According to DFT (PBE), an orthorhombic ordered Hf0.5Zr0.5O2(100) slab in Pmmn, orthorhombic (5.4 Å thick film) has an E_vac − E_VBM of 4.8 eV.

At the r2SCAN meta-GGA level, Zr6Co4GeSi5 in Cm shows a mean density of states in a window of roughly ±0.4 eV centred on EF of 0.699 states/eV per atom.

According to r2SCAN+D3(BJ), a 2D slab of rhombohedral tungsten disulfide (2-layer stack) has a cleavage energy Ecl of 0.5 J/m^2.

At the DFT-LDA level, Al_i (q = 0) in D019 yttrium trialuminide in P63/mmc, hexagonal (24-site supercell, μ_Al at the Al-rich limit) (remark: doubtful: it includes the strain energy of another functional's geometry) shows a defect formation energy of 3.2 eV.

In experiments on AlN (F-43m), the smallest direct gap is 5.93 eV (film, spectroscopic ellipsometry). At the HSE06@PBE level, a cubic aluminum nitride(110) slab in F-43m, cubic (9.3 Å thick film) shows a computed Eg (direct) of 4.212 eV.

At the DFT (PBE) level, TaNbTc2 in Fm-3m shows a formation energy from the elements of -0.4 eV/atom.

At the r2SCAN+D3(BJ) level, Bi substituting for Hf (site 3 of 3) in HfTiN2 in C2 (16.7% Bi) shows a mean density of states in a window of roughly ±0.4 eV centred on EF of 0.406 states/eV per atom.

At the DFT (PBEsol) level, hexagonal SnMg3 in P63/mmc, hexagonal shows a mean density of states in a window of roughly ±0.2 eV centred on EF of 0.443 states/eV per atom.